{"compound": "Co2MnPd", "space_group": "P4/nmm", "method": "DFT (LDA)", "longitudinal sound velocity vl (polycrystalline) [km s⁻¹]": 5.790, "S-wave velocity of the polycrystalline material [km s⁻¹]": 2.883, "Debye temperature (elastic) [K]": 428.6}
{"compound": "MgV2P2O10", "space_group": "C2/m", "system": "+2% axial strain along [010] at fixed cross-section", "method": "DFT-PBEsol", "net magnetization [μB/atom]": 0.1}
{"compound": "Ta2Mn3Al", "space_group": "P4/mmm", "system": "-2.4% biaxial strain in the (110) plane", "method": "LDA+SOC", "net magnetization [μB/atom]": 0.2}
{"compound": "NaSn2As2", "space_group": "R-3m", "system": "+0.75% axial strain in the [1-100] direction", "method": "DFT-PBEsol", "a-axis lattice constant [angstrom]": 4.022, "unit cell dimension c [angstrom]": 27.48, "mass per unit volume [g/cm3]": 5.337, "average distance from each atom to its closest neighbor [angstrom]": 2.764, "shortest Sn–neighbor distance in the first coordination shell [angstrom]": 2.686, "longest Sn–X distance (X = first-shell neighbor) [angstrom]": 2.691, "experimental value": "unstrained NaSn2As2 (trigonal layered, SnAs bilayers, R-3m): a = 4.004, c = 27.594 Å (hexagonal setting, powder XRD)"}
{"compound": "Ca2ZrS2Se2", "space_group": "I4/mmm", "method": "DFT-PBEsol", "density of electronic states g(E) within roughly 0.2 eV on either side of the Fermi level [states/eV per atom]": 0.111}
{"compound": "Cd5SSe3Te", "space_group": "R3m", "method": "DFT-PBEsol", "density of electronic states g(E) within roughly 0.2 eV on either side of the Fermi level [states/eV per atom]": 0.178}
{"compound": "TiNi3Si2", "space_group": "P-6m2", "method": "DFT (r2SCAN)", "mass per unit volume [g/cm3]": 6.430, "average distance from each atom to its closest neighbor [angstrom]": 2.400, "a-axis lattice constant [angstrom]": 4.109, "unit cell dimension c [angstrom]": 4.948, "average Ti-site bond length (11 nearest neighbors) [angstrom]": 2.558}
{"compound": "Ba2Ca4Si3GeO14", "space_group": "Pm", "method": "DFT (r2SCAN)", "calculated minimum direct energy gap [eV]": 4.397}
{"compound": "HfRuGe", "space_group": "Ima2", "method": "hybrid DFT (HSE06)", "density of electronic states g(E) within roughly 0.4 eV on either side of the Fermi level [states/eV per atom]": 0.253}
{"compound": "InGa3N4", "space_group": "R3m", "method": "hybrid DFT (HSE06)", "calculated minimum direct energy gap [eV]": 1.747, "experimental value": "In0.25Ga0.75N (alloy, wurtzite, P63mc): band gap = 2.71 eV (film, spectroscopic ellipsometry)"}
{"compound": "Mg2Zr2Sc", "space_group": "I4/mmm", "method": "optPBE-vdW", "E_form [eV per atom]": 0.0}
{"compound": "MgZnSiAl2", "space_group": "I4mm", "method": "DFT-PBEsol", "density of electronic states g(E) within roughly 0.2 eV on either side of the Fermi level [states/eV per atom]": 0.318}
{"compound": "PtCu", "space_group": "C2", "system": "on the lattice of NiCu", "method": "DFT-PBEsol", "density of electronic states g(E) within roughly 0.2 eV on either side of the Fermi level [states/eV per atom]": 0.551}
{"compound": "LiCuAg2Cl4", "space_group": "Pmm2", "method": "GFN1-xTB (tight binding)", "energy relative to the I-42m ordering [meV atom⁻¹]": -1.910}
{"compound": "molybdenum diphosphide", "space_group": "Cmc21", "system": "(001)-plane biaxial strain: +0.8%", "method": "DFT (r2SCAN)", "density of electronic states g(E) within roughly 0.2 eV on either side of the Fermi level [states/eV per atom]": 0.166, "E_strained − E_unstrained [meV atom⁻¹]": 2.267, "mean in-plane normal stress in the tension-positive convention [GPa]": 2.986}
{"compound": "Cu7Ag2", "space_group": "P-31m", "system": "sheared by +1.5% between the [0001] and [1-100] axes", "method": "EAM (force field)", "E_strained − E_unstrained [meV atom⁻¹]": 0.374, "τ [GPa]": 0.605}
{"compound": "Li2Sn3GeTe6", "space_group": "C2/m", "method": "SCAN", "remark": "doubtful: it includes the strain energy of another functional's geometry", "E_form [eV per atom]": -0.4}
{"compound": "V3Cr3Ge2", "space_group": "Pmm2", "system": "sheared by +4.5% between the [010] and [001] axes", "method": "DFT-PBEsol", "density of electronic states g(E) within roughly 0.2 eV on either side of the Fermi level [states/eV per atom]": 0.480, "E_strained − E_unstrained [meV atom⁻¹]": 9.298, "τ [GPa]": 5.404}
{"compound": "aluminium antimonide", "space_group": "R-3m", "method": "DFT (r2SCAN)", "V/N [Å3/atom]": 23, "experimental value": "AlSb (F-43m): volume = 28.86 Å³/atom (diffraction)"}
{"compound": "TiPbSe", "space_group": "P4/nmm", "method": "DFT (LDA)", "V/N [Å3/atom]": 21}
{"compound": "RbMnSb", "space_group": "P4/nmm", "method": "DD-RSH-CAM", "calculated minimum direct energy gap [eV]": 1.682, "highest spin magnetic moment among all atomic sites [μ_B]": 4.559, "experimental value": "ordered moment = 4.22 μB (for Mn, at 9.9 K, by neutron diffraction)"}
{"compound": "Ni3Ir2Co5", "space_group": "P3m1", "system": "with the lattice vectors of Ru3Ir2Co5", "method": "vdW-DF-cx", "density of electronic states g(E) within roughly 0.2 eV on either side of the Fermi level [states/eV per atom]": 1.341, "degree of spin polarisation around EF [%]": -34.72, "highest spin magnetic moment among all atomic sites [μ_B]": 1.723}
{"compound": "V8Ni", "space_group": "I4/mmm", "method": "MEAM (force field)", "V/N [Å3/atom]": 13}
{"compound": "RbOsBr6", "space_group": "R-3m", "system": "at 1 GPa", "method": "GAM", "calculated energy gap [eV]": 0.1}
{"compound": "CrMnPt6", "space_group": "P4/mmm", "system": "(110)-plane biaxial strain: -1%", "method": "DFT-PBEsol", "remark": "doubtful", "E_strained − E_unstrained [meV atom⁻¹]": 4.007}
{"compound": "CsIrF6", "space_group": "R-3m", "method": "MN15-L", "net magnetization [μB/atom]": 0.2}
{"compound": "CdSiN2", "space_group": "I-42d", "method": "DD-r2SCANH", "calculated minimum direct energy gap [eV]": 4.051}
{"compound": "La2GeBr2", "space_group": "P-3m1", "system": "+2.25% shear strain between [1-100] and [11-20]", "method": "LAK", "harmonic mean of the directional hole effective masses [mₑ]": 0.955}
{"compound": "IBr3", "space_group": "P-1", "system": "3 GPa", "method": "r2SCAN+D3(BJ)", "remark": "doubtful", "conduction-band effective mass [mₑ]": 0.28}
{"compound": "GdMnRuPb2", "space_group": "I-4m2", "method": "SOGGA11", "remark": "doubtful: it includes the strain energy of another functional's geometry", "E_form [eV per atom]": -0.1}
{"compound": "MgSb4O8", "space_group": "P-1", "method": "MACE-MPA-0 (machine-learned potential)", "wavenumber of the lowest-lying optical phonon at the Brillouin zone centre (negative if imaginary) [cm^-1]": -157.6}
{"compound": "VAu2", "space_group": "Immm", "system": "with the lattice vectors of TaAu2", "method": "DFT-PBEsol", "density of electronic states g(E) within roughly 0.2 eV on either side of the Fermi level [states/eV per atom]": 1.093, "mean magnitude of the group velocity on the Fermi surface [10⁵ m/s]": 2.265, "degree of spin polarisation around EF [%]": 34.01, "highest spin magnetic moment among all atomic sites [μ_B]": 0.328}